Calculated properties

With r²SCAN, we obtain for neutral H_i in MnAuO3 (space group No. 11) (supercell of 30 atoms) (remark: not the ground state) a maximum host-atom displacement of 0.227 Å.

Calculations on 2H-WSe2 (space group No. 194) with r²SCAN+rVV10 yield a calculated widest band gap in the vicinity of the Fermi level of 1.093 eV and a calculated energy separation between the highest filled and lowest empty states of 1.093 eV. As measured, it has a band gap of 1.2 eV (2H).